Computed values

PdO₂ (I4₁/amd); DFT-PBEsol; mean atomic volume: 12.4 Å³/atom
cubic SrTiO3 (Pm-3m), +2% uniaxial strain along [001], other dimensions held; DFT-PBE; me*: 0.60 m_e [expt.: SrTiO3 (Pm-3m): electron mass = 1.8 mₑ (roughly, a density-of-states mass, at light doping, below 9 K, from the electronic specific heat, on Nb-doped single crystals)]
LaAg (Pm3̄m); DFT (LDA); enthalpy of formation: -0.22 eV atom⁻¹
MgAg₂SiS₄ (I4̄), biaxial ε∥ = +3%, (001) plane; PBE+D3(BJ); calculated lowest direct band-gap energy E_dir: 1.940 eV
TiMo₄Cr₃N₈ (P3m1), biaxially strained by -4.5% in the (0001) plane, cell otherwise fixed; DFT-r2SCAN; nearest-neighbor distance averaged over all atoms: 2.038 Å; shortest bond length from Ti to its first coordination sphere: 2.072 Å; maximum first-shell bond length around titanium: 2.079 Å
AlBiFe₂O₆ (R3); RPBE; calculated VBM–CBM gap: 0.64 eV
wurtzite MgO; r2SCAN+D4; calculated lowest direct band-gap energy E_dir: 4.249 eV [expt.: MgO (Fm-3m): band gap = 7.7 eV (approximate)]
dhcp Al, initial space group P63/mmc; DFT-PBEsol; average DOS within approximately ±0.2 eV of the Fermi level: 0.404 states/eV per atom; mean Fermi speed: 13.04 10⁵ m/s; G_VRH: 30.89 GPa; Hill-averaged Young's modulus: 82.31 GPa; ΔE vs. FCC: 14.36 meV per atom [expt.: Al (Fm-3m): shear modulus = 26.2 GPa (high purity, annealed); Al (fcc, Fm-3m): Young's modulus = 72 GPa (298 K)]
SiHfCN (P4/mmm); RPBE; mean atomic volume: 11.6 Å³/atom
WO₂ (P4₂/mnm), keeping the CrO₂ lattice; DFT (LDA); average DOS within approximately ±0.2 eV of the Fermi level: 0.558 states/eV per atom
CdHgZr2S6 (R32); DFT (LDA); me*: 0.38 m_e
InGa2N3 (Cm); DFT (LDA); calculated VBM–CBM gap: 0.70 eV
Ca₃Cu₃SbPAs (P6̄); DFT-PBEsol; enthalpy of formation: -0.68 eV atom⁻¹
Mg₃ZnO₄ (P3m1); DFT-PBE; me*: 0.30 m_e
karrooite (MgTi2O5) (Cmcm), +2% biaxial strain in the (100) plane; rigid-ion Morse (force field); energy difference ΔE with respect to the unstrained lattice: 5.816 meV per atom; average in-plane stress (σxx + σyy)/2 (tensile > 0): 3.911 GPa
In₇Ga (Cmmm); DFT-PBE; calculated VBM–CBM gap: 0.00 eV
MnNi (P6̄m2); DFT-r2SCAN (remark: not the ground state; doubtful); frequency of the lowest Γ-point optical mode (negative values denote imaginary frequencies): 172.2 1/cm
Ga2CS (R3m), -2% uniaxial strain along [0001]; MACE-MPA-0 (machine-learned potential); energy difference ΔE with respect to the unstrained lattice: 2.813 meV per atom; axial stress under uniaxial loading (tensile positive): -2.859 GPa
Ta₃VW₂N₆ (Pmm2); DFT-r2SCAN; enthalpy of formation: -0.99 eV atom⁻¹
CdLaScO₄ (I4mm); DFT-r2SCAN; mh* (harmonic average over directions): 0.992 m_e
h-BN (P6₃/mmc); DFT (LDA); calculated VBM–CBM gap: 3.41 eV [expt.: band gap = 6.4 eV (hexagonal, approximate)]
pyrite-type PtP₂ (Pa3̄), biaxial ε∥ = +1.5%, (001) plane; DFT-PBEsol; energy difference ΔE with respect to the unstrained lattice: 9.906 meV per atom; average in-plane stress (σxx + σyy)/2 (tensile > 0): 6.723 GPa
MnPtP (F-43m); DFT-PBEsol; mean atomic volume: 16.1 Å³/atom
Cs2Sn4Cl5Br5 (Cm); DFT-PBE; Debye temperature ΘD from the average sound velocity: 114.2 K
CaPdBr₆ (R3̄); DFT-PBE; elastic tensor component C13: 18.55 GPa; elastic tensor component C33: 39.58 GPa; elastic tensor component C44: 12.45 GPa; Poisson's ratio (Hill): 0.306; longitudinal sound speed in the polycrystalline material: 2.715 km/s; transverse elastic wave velocity in the polycrystal: 1.437 km/s
Bi₂Ga₂Al₂Se₉ (Pbam); DFT-PBEsol; mh* (harmonic average over directions): 1.541 m_e
TaNb₅As₆ (P6̄m2); DFT-r2SCAN; mean atomic volume: 17.6 Å³/atom
TiZrO₄ (I4₁/a); DFT (LDA); calculated lowest direct band-gap energy E_dir: 3.263 eV [expt.: TiZrO4 (alloy, Pbcn): band gap = 3.65 eV (diffuse reflectance at room temperature)]
stage-2 LiC₁₂, -1.2% [11̄00] uniaxial strain; PBE+D3(BJ); mean atomic volume: 8.5 Å³/atom
zinc-blende GaAs (F-43m), -2.4% biaxial strain in the (001) plane; Tersoff (force field); frequency of the lowest Γ-point optical mode (negative values denote imaginary frequencies): 359.4 1/cm
In₂Ga₂SSe₃ (P3m1), biaxial ε∥ = -2%, (0001) plane; SCAN; mh* (harmonic average over directions): 0.440 m_e
Co₄GeSi₃ (R3), external pressure of 7.5 GPa; DFT-PBE; volumetric change: -3.295 %